Compound, Symmetry, System, Theory, Remark, Result, expt.
SrAuSi2, No. 63, -, hybrid DFT (HSE06), -, "near-Fermi-level density of states (DOS, window half-width ≈ 0.2 eV) 0.297 states/eV per atom", -
LaCuOSe, No. 129, -, r2SCAN+D4, -, CBM effective mass 0.56 mₑ, -
cubic CaSiO3 perovskite, -, -4.5% uniaxial strain along [001], PET-OMat-S (machine-learned potential), -, mean atomic volume 9 Å³/atom, unstrained CaSiO3 (P-1): volume = 13.36 Å³/atom (diffraction)
Ir2Ni, P-3m1, +0.75% biaxial strain in the (11-20) plane, HSE12s, -, "near-Fermi-level density of states (DOS, window half-width ≈ 0.2 eV) 0.682 states/eV per atom; ⟨v_F⟩ 6.460 10⁵ m/s; ΔE vs. the undeformed cell 3.268 meV per atom; average in-plane stress (σ_xx + σ_yy)/2 (tensile > 0) 5.239 GPa", -
Hf3Nb3Pt2, No. 25, -, AM05, doubtful: it includes the strain energy of another functional's geometry, enthalpy of formation -0.5 eV per atom, -
AgCu3Au3, No. 107, -, hybrid DFT (HSE06), -, mean atomic volume 15 Å³/atom, -
La6InGe2, No. 189, -, DFT-PBEsol, -, elastic stiffness coefficient c33 64.33 GPa; elastic stiffness coefficient c44 22.30 GPa; Poisson's ratio (Voigt–Reuss–Hill average) 0.347; longitudinal sound velocity v_l (polycrystalline) 3.312 km s⁻¹; aggregate shear-wave velocity V_S 1.603 km s⁻¹; Θ_D (elastic) 174.0 K, -
Ga4B2P5Sb, No. 156, -, DFT-PBEsol, -, "near-Fermi-level density of states (DOS, window half-width ≈ 0.4 eV) 0.131 states/eV per atom", -